Calculated properties

Q: What does PET-OMAD-S (machine-learned potential) give for MgCu2-type BaPt₂?
A: The shear modulus (Hill average) is 44.16 GPa, the Young's modulus (Hill average) is 117.3 GPa, the elastic constant C11 is 162.0 GPa, the elastic constant C12 is 89.44 GPa, the elastic constant C44 is 50.35 GPa and the Poisson's ratio (Hill average) is 0.328.

Task: estimate the PBEsol result for cubic SZn ((001) plane strained biaxially by -1.2%).
Answer: shear modulus (Hill average) 34.36 GPa, Young's modulus (Hill average) 90.61 GPa, energy relative to the unstrained cell 2.076 meV/atom, Poisson's ratio (Hill average) 0.319 and longitudinal speed of sound in a polycrystal 5.501 km/s
Experiment gives unstrained SZn (F-43m) a Young's modulus of 74.5 GPa (Cleartran grade). Experiment gives unstrained SZn (sphalerite, F-43m) a Poisson's ratio of 0.29 (CVD material) and a longitudinal speed of sound of 5.38 km/s (isotropic polycrystal average). Experiment gives unstrained SZn (β, F-43m) a shear modulus of 31.2 GPa.

Task: estimate the PET-OMAD-S (machine-learned potential) result for Co₂HfSi₂ (I4/mmm).
Answer: shear modulus (Hill average) 103.2 GPa, Young's modulus (Hill average) 262.0 GPa, Poisson's ratio (Hill average) 0.269, longitudinal speed of sound in a polycrystal 6.015 km/s, transverse speed of sound in a polycrystal 3.383 km/s and elastic Debye temperature 476.9 K

Task: estimate the PBEsol result for GaIn₂N₃ (P-3m1).
Answer: shear modulus (Hill average) 97.28 GPa, Young's modulus (Hill average) 249.9 GPa, elastic constant C11 328.4 GPa, elastic constant C12 150.5 GPa and elastic constant C13 97.60 GPa

Task: estimate the PET-OMAD-S (machine-learned potential) result for AsFeNb (F-43m).
Answer: shear modulus (Hill average) 80.77 GPa, Young's modulus (Hill average) 210.1 GPa, elastic constant C11 295.1 GPa, elastic constant C12 115.9 GPa, elastic constant C44 75.34 GPa and highest zone-centre vibration of the computed cell 308.8 cm⁻¹

Q: What does PET-OMAD-S (machine-learned potential) give for NbRe₂ (P-3m1)?
A: The shear modulus (Hill average) is 89.78 GPa, the Young's modulus (Hill average) is 244.3 GPa, the elastic constant C11 is 430.3 GPa, the elastic constant C12 is 237.9 GPa, the elastic constant C13 is 218.8 GPa and the elastic constant C33 is 413.1 GPa.

Q: What does PBEsol give for c-BP?
A: The shear modulus (Hill average) is 163.5 GPa, the Young's modulus (Hill average) is 371.0 GPa, the elastic constant C11 is 346.0 GPa, the elastic constant C12 is 80.81 GPa, the elastic constant C44 is 188.1 GPa and the Poisson's ratio (Hill average) is 0.135.
Experiment gives BP (F-43m) a shear modulus of 157 GPa (polycrystal, derived from nanoindentation modulus and X-ray bulk modulus), a Young's modulus of 362 GPa (polycrystal, nanoindentation), a C11 of 354 GPa (single crystal, picosecond interferometry at room temperature), a C12 of 100 GPa (293 K), a C44 of 160 GPa (293 K) and a Poisson's ratio of 0.19.

Q: What does PET-OMat-S (machine-learned potential) give for CoRuSi₂ (P4/mmm)?
A: The shear modulus (Hill average) is 91.94 GPa, the Young's modulus (Hill average) is 242.5 GPa, the elastic constant C11 is 349.5 GPa, the elastic constant C12 is 171.3 GPa, the elastic constant C13 is 147.3 GPa and the elastic constant C33 is 374.3 GPa.

Task: estimate the MACE-MPA-0 (machine-learned potential) result for CuInTi₂ (I4/mmm).
Answer: shear modulus (Hill average) 41.89 GPa, Young's modulus (Hill average) 110.8 GPa, elastic constant C11 127.0 GPa, elastic constant C12 84.44 GPa, elastic constant C13 95.23 GPa and elastic constant C33 140.5 GPa

Q: What does PET-OMAD-S (machine-learned potential) give for Au₂CuIn (P-6m2)?
A: The shear modulus (Hill average) is 21.44 GPa, the Young's modulus (Hill average) is 60.66 GPa, the elastic constant C11 is 132.3 GPa, the elastic constant C12 is 110.2 GPa, the elastic constant C13 is 107.0 GPa and the elastic constant C33 is 158.5 GPa.

Task: estimate the r2SCAN result for CsCl-type BrCs.
Answer: shear modulus (Hill average) 9.50 GPa, Young's modulus (Hill average) 23.71 GPa, elastic constant C11 30.73 GPa, elastic constant C12 8.10 GPa and elastic constant C44 8.46 GPa
In the lab, BrCs (Pm-3m) shows a shear modulus of 8.8 GPa (cubic, polycrystal, 293 K), a Young's modulus of 22.3 GPa (polycrystal, 300 K, Hill average computed from single-crystal elastic constants), a C11 of 30.97 GPa (single crystal, 295 K), a C12 of 8.07 GPa (CsCl type, single crystal, 298 K, adiabatic) and a C44 of 7.6 GPa (single crystal, 298 K, adiabatic).

Task: estimate the PBEsol result for KScO2 (R-3m).
Answer: shear modulus (Hill average) 67.49 GPa, Young's modulus (Hill average) 167.3 GPa, elastic constant C11 230.8 GPa, elastic constant C12 64.29 GPa and elastic constant C13 42.60 GPa